Simulation summary

Crystal; Symmetry; System; Method; Remark; Result; measured
orthorhombic AsBrV; #65; at 2 GPa; DFT (r2SCAN); -; magnetic moment 0.09 μB per atom; -
rhombohedral ordered Ga₀.₄In₀.₆As; #160; -; DFT (r2SCAN); -; volume 26.2 Å³ per atom; -
cubic ordered Mg₀.₅Zn₀.₅Rh₂O₄; #216; -; DFT (PBEsol); -; electron effective mass 0.53 electron masses; -
tetragonal O₆PbSrTi₂; #99; -; hybrid DFT (HSE06); -; theoretical band gap 2.90 eV; Pb0.5Sr0.5TiO3 (alloy): optical gap 3.55 eV (film)
orthorhombic ordered Zr₀.₅Ti₀.₅O₂; #65; +2.4% biaxial strain in the (001) plane; DFT-LDA; -; "longest distance from Ti to its first shell of neighbours 1.983 Å; strain normal to the (001) plane -1.506 %"; -
CaNiSi2O6; C2/c; -1% uniaxial strain along [001]; MACE-MPA-0 (machine-learned potential); -; volume 11.3 Å³ per atom; unstrained CaNiSi2O6 (C2/c): volume 10.88 Å³/atom (diffraction)
MnPd; C2/m; at 6 GPa; DFT (PBE); -; "density of states within about 0.4 eV of the Fermi level 0.751 states/eV per atom; largest spin moment on one atom 3.458 μB"; MnPd (CuAuI type, P4/mmm) at ambient pressure: ordered moment 4.4 μB (for Mn, 298 K, neutron diffraction)
orthorhombic Al₃O₇Ta; #20; -; MACE-MPA-0 (machine-learned potential); -; volume 10.4 Å³ per atom; -
SnGe; P3m1; -; DFT-LDA; -; "density of states within about 0.2 eV of the Fermi level 0.512 states/eV per atom; mean Fermi velocity 10.14 10⁵ m/s"; -
cubic Ce₃Tl; #221; +3% biaxial strain in the (001) plane; DFT (r2SCAN); doubtful; "energy relative to the unstrained cell 8.845 meV/atom; mean in-plane stress, positive in tension 2.048 GPa"; -
rock-salt TiB; Fm-3m; -; DFT (PBE); -; volume 11.6 Å³ per atom; TiB (Pnma): volume 10.67 Å³/atom (diffraction)
monoclinic ordered SnS₀.₅Se₀.₂₅Te₀.₂₅; #6; -0.5% biaxial strain in the (100) plane; GLLB-SC; -; theoretical band gap 0.65 eV; -
VW4GeSi9; I4mm; -; MACE-MPA-0 (machine-learned potential); -; bulk modulus 264 GPa; -
tetragonal Al₄CuPt; #123; at 2 GPa; DFT (PBE); -; "lattice constant a 4.198 Å; lattice constant c 5.743 Å; density 6.013 g/cm³; mean distance to the nearest neighbour 2.530 Å; shortest distance from Al to its first shell of neighbours 2.523 Å; longest distance from Al to its first shell of neighbours 2.969 Å"; -
Hf2GeSiO8; I-4; +2% biaxial strain in the (100) plane; MACE-MPA-0 (machine-learned potential); -; volume 10.5 Å³ per atom; -
tetragonal ordered CdS₀.₅Se₀.₅; #115; -2.4% biaxial strain in the (001) plane; HSE06@PBE; -; theoretical smallest direct gap 1.483 eV; -
α-GeSe; Pnma; -3% uniaxial strain along [001]; rev-vdW-DF2; -; "hole mass (harmonic mean over directions) 0.277 m_e; energy relative to the unstrained cell 1.311 meV/atom; uniaxial stress, positive in tension -0.577 GPa"; -
monoclinic Al₅Mo₃Ru₃; #8; -; DFT-LDA; -; density of states within about 0.4 eV of the Fermi level 0.718 states/eV per atom; -
tetragonal Ge₃Ta₅; #140; -; DFT (PBEsol); -; volume 16.4 Å³ per atom; -
ZnGeN2; P3m1; -; DFT (PBEsol); -; formation energy -0.31 eV per atom; -
HfSe₂ (hafnium diselenide); -; atomically thin sheet, +1.6% uniaxial strain in its plane, at right angles to a shortest lattice vector; DFT-LDA; -; "mean distance to the nearest neighbour 2.636 Å; height between the outermost atoms 3.099 Å; shortest distance from Se to its first shell of neighbours 2.636 Å; longest distance from Se to its first shell of neighbours 2.649 Å; transverse strain in the plane -0.291 %"; -
orthorhombic P₂Se₅ (phosphorus pentaselenide); #43; -; DFT-LDA; -; electron effective mass 0.51 electron masses; -
monoclinic K₃MnO₇Sn₂; #15; -; PBE+U; -; "lattice constant a 8.374 Å; lattice constant b 19.26 Å; lattice constant c 7.290 Å; β of the conventional cell 119.7 °"; -
hexagonal C₄SiTi₆V; #187; -; SevenNet-l3i5 (machine-learned potential); -; lowest optical phonon at the zone centre (negative if imaginary) 59.77 cm⁻¹; -
MgI2; -; sheet; vdW-DF-C09; -; ionization energy 5.95 eV; -
hexagonal H₃LuO₃; #173; +3% biaxial strain in the (11-20) plane; DFT (PBEsol); -; volume 8.3 Å³ per atom; -
tetragonal Cs₂S (cesium sulfide); #136; -; r2SCAN+D3(BJ); -; "density 3.054 g/cm³; mean distance to the nearest neighbour 3.396 Å; lattice constant a 7.632 Å; lattice constant c 5.561 Å; mean distance from the Cs site to its first shell of neighbours 3.396 Å"; Cs2S (Pnma): density 4.15 g/cm³ (pycnometric)
orthorhombic ordered Zr₀.₅Ti₀.₅GeS₄; #71; -; DFT (PBE); -; formation energy -0.63 eV per atom; -
rhombohedral NbS₂ (niobium disulfide); #160; at 8 GPa; optB88-vdW; -; "density of states within about 0.2 eV of the Fermi level 0.864 states/eV per atom; mean Fermi velocity 2.556 10⁵ m/s"; -
orthorhombic AsB₂Ga₂N₃; #25; on the lattice of Al2B2N3As; PBE0; -; theoretical band gap 2.54 eV; -
cubic TcN (technetium mononitride); #225; -; DFT (PBEsol); doubtful: it includes the strain energy of another functional's geometry; energy relative to the NiAs type structure 443.8 meV/atom; -
hexagonal S₂ScTa; #187; -; PET-OMAD-S (machine-learned potential); -; volume 19.3 Å³ per atom; -